DFT results

With r2SCAN, we obtain for CaPt2In5 (Immm) a mean atomic volume of 22.9 Å^3/atom. With r2SCAN, we obtain for Ti2Ir3Al2 (R-3m) a mean atomic volume of 15.6 Å^3/atom. With r2SCAN, we obtain for La3Rh2AgIn3 (P-62m) a mean atomic volume of 24.0 Å^3/atom. Calculations on HgC12N6H8Br2 (P-1) with r2SCAN+rVV10 yield a mean atomic volume of 12.2 Å^3/atom. As measured, HgC12N6H8Br2 (P-1) has a volume of 12.92 Å³/atom (298 K, diffraction).